Calculations on Mo2Fe (Fmmm) (+3% uniaxial strain along [001], other dimensions held) with vdW-DF-C09 yield a calculated energy gap of 0.00 eV.

Calculations on a sheet of In₂PBr with HSE06@PBE (remark: doubtful: the k-points may have missed a band edge, or a crossing of bands) yield a calculated energy gap of 0.55 eV.

With LDA, we obtain for In2Te2S (R3m) a calculated energy gap of 0.00 eV.

With HSE06, we obtain for BiZnLiS₄ (#82) (under 0.5 GPa) a calculated energy gap of 1.56 eV.

With RPBE, we obtain for Ti₂TaHfSi₄ (#25) a calculated energy gap of 0.00 eV.

Calculations on InAlN2 (Cm) with r²SCAN0 yield a calculated energy gap of 3.31 eV. As measured, Al0.5In0.5N (alloy, wurtzite, P63mc) has an optical gap of 2.56 eV (film, sputtered on sapphire, degenerate n-type 10^20-10^21 cm-3, Burstein-Moss shifted).

With HSE06@PBE, we obtain for SiO2 (P6222) (-1% biaxial strain in the (0001) plane) a calculated energy gap of 7.39 eV. In experiments on unstrained SiO2 (phase not stated), the band gap is 8.6 eV (bulk).

With PBE0@PBE, we obtain for LaAlO3 (I4/mcm) (+3% uniaxial strain along [001]) a calculated energy gap of 5.55 eV. Measurements on unstrained LaAlO3 (perovskite) find a band gap of 5.6 eV (d-state bandgap).

Calculations on Si₄C₃Ge (#38) (under uniaxial strain of +2% in the [001] direction, other dimensions fixed) with LDA yield a calculated energy gap of 0.00 eV.

With PBE, we obtain for TiZrO4 (Cmmm) (on the lattice of TiGeO4) a calculated energy gap of 2.33 eV. Experiment gives unstrained TiZrO4 (alloy, Pbcn) a band gap of 3.65 eV (diffuse reflectance at room temperature).

With PBE, we obtain for SnSi₄C₅ (#160) a calculated energy gap of 1.19 eV.

With HSE06@PBE, we obtain for BaPI (#9) (-1.2% (100) biaxial strain) a calculated energy gap of 0.81 eV.

With HSE06, we obtain for Mg₃SeTe₂ (#119) a calculated energy gap of 3.04 eV.

With SCAN, we obtain for sulfur (#221) a calculated energy gap of 0.00 eV. As measured, S (orthorhombic, Fddd) has a band gap of 2.6 eV.

With LDA+SOC, we obtain for lead sulfide (#225) (using the PbSe cell parameters) a calculated energy gap of 0.35 eV. Experimentally, unstrained PbS (Fm-3m) has a band gap of 0.41 eV (bulk).

Calculations on PbZrBa₂O₆ (#123) with HSE06@PBE yield a calculated energy gap of 1.29 eV.

Calculations on a sheet of Mo₂SeS₃ (uniaxial strain of +2.4% parallel to the shortest primitive vector) with GLLB-SC yield a calculated energy gap of 2.23 eV.

With rev-vdW-DF2, we obtain for Si₇C₄Ge₃ (#160) (under 1 GPa) a calculated energy gap of 0.00 eV.

Calculations on WSiC₂ (#115) with LAK yield a calculated energy gap of 0.00 eV.

With PBE, we obtain for AuTe2I (Pmma) (-2.4% biaxial strain in the (001) plane) a calculated energy gap of 0.00 eV.

With PBE, we obtain for TiZrSr₂O₆ (#87) a calculated energy gap of 2.53 eV.

Calculations on a sheet of AlPSe₂Te₂ (using the AlVSe₂Te₂ cell parameters) with optB88-vdW yield a calculated energy gap of 0.00 eV.

Calculations on Nb₂TaRb₃O₉ (#8) with PBEsol yield a calculated energy gap of 2.22 eV.

With PBEsol, we obtain for Pd₆Ge₂Si (#189) (ordered, space group P6̄2m, 42% unlike pairs) a calculated energy gap of 0.00 eV.

With GW (G₀W₀@PBE), we obtain for cubic lead fluoride (+1.5% (111) biaxial strain) a calculated energy gap of 6.21 eV. In the lab, unstrained PbF2 (Fm-3m) shows a band gap of 5.84 eV (298 K, reflectance).

Calculations on a sheet of GeBiInSe4 with HSEsol yield a calculated energy gap of 0.60 eV.

With PBE, we obtain for Ga₂BAs₃ (#156) (under 1.5 GPa) (remark: doubtful: the gap is so narrow that the bands may be crossed or inverted) a calculated energy gap of 0.02 eV.

Calculations on B6N5P (R3) (-1.2% biaxial strain in the (0001) plane) with PBEsol yield a calculated energy gap of 3.30 eV.

With HSE06@PBE, we obtain for corundum-type indium oxide (+1.2% (0001) biaxial strain) a calculated energy gap of 2.25 eV. In experiments on unstrained In2O3 (corundum (α), R-3c), the optical gap is 3.7 eV.

Calculations on a sheet of ZrPbBr₆ (in-plane strain: -3%, biaxial) with HSE06@PBE yield a calculated energy gap of 3.94 eV.

With LDA, we obtain for bismuth indate (#155) (under +2.25% shear between [11̄00] and [112̄0]) a calculated energy gap of 1.65 eV.

With HSE06@PBE, we obtain for AlGaN₂ (#156) a calculated energy gap of 4.22 eV.